Computed values

Cs3RuF7 in P4/mbm; r2SCAN; volume per atom 20.5 Å3/atom
Sn2AgTeSe3 in R-3m, no. 166; r²SCAN+rVV10; volume per atom 27.6 Å3/atom
manganese nickel arsenide (MnNi6As) in P4/mmm, no. 123; r2SCAN; volume per atom 11.2 Å3/atom
Ga2TeSeS in Cc; r²SCAN+rVV10; volume per atom 26.5 Å3/atom
potassium thallium tin oxide (K2Tl2SnO6) in C2/m, no. 12; r2SCAN; volume per atom 16.4 Å3/atom
EuTiSbO6 in P312; r2SCAN; volume per atom 12.9 Å3/atom
yttrium gold silicide (YAu3Si2) in C2/m, no. 12; r2SCAN; volume per atom 18.9 Å3/atom
Ca2IBr3 in P-3m1, no. 164; r²SCAN+rVV10; volume per atom 34.6 Å3/atom
CaHfBi intermetallic in P4/nmm, no. 129; r²SCAN+rVV10; volume per atom 27.0 Å3/atom
CaCoHf2N4 in Cmcm; r2SCAN; volume per atom 12.2 Å3/atom
calcium platinum gold germanide (Ca2PtAu3Ge4) in P-4m2, no. 115; r2SCAN; volume per atom 20.2 Å3/atom
platinum zinc boride (Pt3ZnB) in C2/m, no. 12; r2SCAN; volume per atom 14.1 Å3/atom
barium yttrium niobium chloride (BaYNb6Cl18) in R3, no. 146; r2SCAN; volume per atom 24.5 Å3/atom
cesium beryllium plutonium selenide (CsBePuSe3) in P21/m, no. 11; r²SCAN+rVV10; volume per atom 30.8 Å3/atom
CdTlBrCl2 in Cmcm, no. 63; r²SCAN+rVV10; volume per atom 29.2 Å3/atom
CoNiPt14 intermetallic in Amm2, no. 38; r2SCAN; volume per atom 14.9 Å3/atom
Lu2CI2 in R-3m, no. 166; r²SCAN+rVV10; volume per atom 25.2 Å3/atom
YNa2KSi6O15 in Imma, no. 74; r2SCAN; volume per atom 13.6 Å3/atom; vs measured: volume = 13.60 Å³/atom (diffraction)
HfNbMo in Amm2; r2SCAN; volume per atom 18.8 Å3/atom
Mn5Si3-type Zr5Si3 in P63/mcm; r2SCAN; volume per atom 19.3 Å3/atom; vs measured: volume = 18.71 Å³/atom (diffraction)
C13H10I2N2O in C2/c; r²SCAN+rVV10; volume per atom 11.5 Å3/atom
C17H12ClN3O5 in P-1, no. 2; r²SCAN+rVV10; volume per atom 10.2 Å3/atom
SrPuO8Te2 in C2/m, no. 12; r²SCAN+rVV10; volume per atom 15.9 Å3/atom
φ-Al10Mn3; r2SCAN; volume per atom 14.8 Å3/atom